Computed values

Calculations on Y8AgIn7O24 (P-1) with r2SCANh yield a formation energy of -2.70 eV atom⁻¹.
With hybrid DFT (HSE06), we obtain for B$_7$AsO$_{12}$ (P3$_1$) a theoretical direct gap E$_g$^dir of 6.79 eV.
With DFT (r2SCAN), we obtain for PtRu$_2$ (P$\bar{3}$m1) a theoretical electronic band gap of 0.00 eV.
Calculations on Cu$_{11}$La$_{12}$Sb$_{16}$ (P$\bar{4}$) with DFT (r2SCAN) yield an atomic volume of 24.7 Å³ per atom.
Calculations on AlCdLiS$_3$ (Cc) with a learned potential, on a structure that the potential relaxed and DFT didn't yield a MLIP-relaxed volume (no DFT relaxation) of 21.03 Å³ per atom, a ΔE$_f$ with both energy and relaxation from an ML potential instead of DFT of -1.274 eV atom⁻¹ and a MLIP energy above competing phases (MLIP-relaxed structure, no DFT relaxation) of 13 meV per atom.
Calculations on BiAu (Cmcm) with DFT (r2SCAN) yield a total magnetic moment per atom of 0.00 μ_B/atom.
Calculations on Be$_2$MnP$_2$ (P$\bar{3}$m1) with DFT (r2SCAN) yield a total magnetic moment per atom of 0.00 μ_B/atom.
With DFT (r2SCAN), we obtain for CoSrGe$_2$ (Cmcm) a crystal density of 6.15 g/cm^3, a formation energy with respect to competing phases of 61 meV per atom, an energy of cohesion of 3.95 eV atom⁻¹ and a D(E$_F$) of 0.51 per eV per atom.
Calculations on ZrCuCaLiF$_8$ (I$\bar{4}$) with hybrid DFT (HSE06) yield an atomic volume of 12.3 Å³ per atom.
With rev-vdW-DF2, we obtain for YLaS$_4$ (P2$_1$) a formation energy of -1.95 eV atom⁻¹.
Calculations on Ru$_3$Ti$_2$Zr (Cmmm) with DFT (r2SCAN) yield a total magnetic moment per atom of 0.00 μ_B/atom.
In the lab, IrNb3 (Pm-3n) shows a volume of 16.92 Å³/atom (diffraction). Calculations on A15 IrNb$_3$ with DFT (r2SCAN) yield an atomic volume of 17.1 Å³ per atom.
Calculations on Ag32BiO16N15S8 (P1) with r2SCANh yield a theoretical electronic band gap of 1.33 eV.
Calculations on Zr$_9$N$_{11}$ (Cm) (nonmagnetic calculation) with DFT (r2SCAN) yield a theoretical electronic band gap of 0.00 eV.
Calculations on VTi$_2$ScO$_6$ (R3) with DFT (r2SCAN) yield a shear modulus G of 89 GPa and an elastic modulus of 233 GPa.
Calculations on Rh$_2$YSi$_2$ (I4/mmm) with DFT (r2SCAN) yield a crystal density of 7.17 g/cm^3, a formation energy with respect to competing phases of -102 meV per atom, an energy of cohesion of 6.05 eV atom⁻¹ and a D(E$_F$) of 0.44 per eV per atom.
Calculations on ordered In$_{0.5}$Al$_{0.5}$F$_3$ (R$\bar{3}$) with DD-RSH-CAM with spin-orbit coupling yield a theoretical electronic band gap of 12.12 eV.
With DFT (r2SCAN), we obtain for Sc6B8NCl (R3m) a crystal density of 3.76 g/cm^3, a formation energy with respect to competing phases of 43 meV per atom, an energy of cohesion of 6.12 eV atom⁻¹ and a D(E$_F$) of 0.28 per eV per atom.
Experiment gives LaNbO4 (monoclinic, C2/c) a density of 5.906 g/cm³ (powder, X-ray density, XRD unit cell). Calculations on LaNbO4 (Pbcn) with r2SCAN+rVV10 yield a crystal density of 5.67 g/cm^3 and an energy of cohesion of 7.18 eV atom⁻¹.
Calculations on the (10$\bar{1}$2) face of Ta$_4$CN$_3$ (P6$_3$/mmc) with DFT (r2SCAN) yield a work function φ of 4.66 eV.
With r2SCAN+rVV10, we obtain for Cs$_2$Se$_2$ (Immm) a crystal density of 3.74 g/cm^3 and an energy of cohesion of 2.88 eV atom⁻¹.
Calculations on InNbO4 (P2/c) with r2SCANh yield a theoretical electronic band gap of 4.67 eV.
With r2SCAN+rVV10, for its lowest face, we obtain for Bi$_{18}$Ti$_{12}$La$_4$K (Cmmm) a surface energy of 0.24 J m-2 and a work function of 2.89 eV.
Calculations on Ta$_3$AuBi$_{11}$LaO$_{28}$ (P1) with hybrid DFT (HSE06) yield an atomic volume of 14.9 Å³ per atom.